Task: estimate the r²SCAN result for a Hf atom occupying a Co lattice site in CoMn2Ge in F-43m, cubic (1 in 8) (remark: doubtful).
Answer: density of electronic states g(E) within roughly 0.4 eV on either side of the Fermi level 0.444 states/eV per atom, spin polarization near the Fermi level -15.65 % and total spin moment per cell 63.45 μB

Q: What does r²SCAN give for a Pt3Rh(110) slab in P4/mmm, tetragonal (3.9 Å film)?
A: The specific surface energy is 2.2 J m⁻².

Task: estimate the optPBE-vdW result for a neutral Si-on-Ge antisite in In2GeSiO7 in Cm, monoclinic (44-atom cell, from the pure elements) (remark: doubtful: it includes the strain energy of another functional's geometry).
Answer: E_form -3.7 eV

Task: estimate the r²SCAN result for Al4Zn4Ag3 in P-1, triclinic.
Answer: density of electronic states g(E) within roughly 0.4 eV on either side of the Fermi level 0.286 states/eV per atom

Task: estimate the GGA-PBEsol result for an AlPtU(10-10) slab in P-62m, hexagonal (17.8 Å film).
Answer: specific surface energy 1.9 J m⁻²

Q: What does HSE06 give for NdRbO2 in R-3m, rhombohedral?
A: The net magnetization is 0.8 μB/atom.

Q: What does HSE06 give for a WLuBa2O6(110) slab in Fm-3m, cubic (5.9 Å film)?
A: The electron work function is 3.5 eV.

Task: estimate the r²SCAN+SOC result for a neutral vanadium vacancy defect in ZnRu2V in Fm-3m, cubic (32-atom cell, from the pure elements).
Answer: E_form 4.4 eV

Task: estimate the LDA result for a neutral Sc-on-Mn antisite in AlMnScS4 in Imma, orthorhombic (28-atom cell, from the pure elements) (remark: doubtful: it includes the strain energy of another functional's geometry).
Answer: E_form -4.3 eV

Q: What does HSE06 give for a ScMg4Se5(110) slab in I4/mmm, tetragonal (10.8 Å film)?
A: The electron work function is 2.7 eV.

Q: What does GGA-PBEsol give for a neutral Sr vacancy in SrPdF6 in R-3 (32-atom cell)?
A: The total spin moment per cell is 2 μB and the maximum site-projected spin moment is 0.251 μB.

Task: estimate the SevenNet-0 (machine-learned potential) result for AlB2-type ScB2 in P6/mmm, hexagonal.
Answer: cell volume per atom 10 A^3/atom
Experiment gives it a volume of 10.08 Å³/atom (diffraction).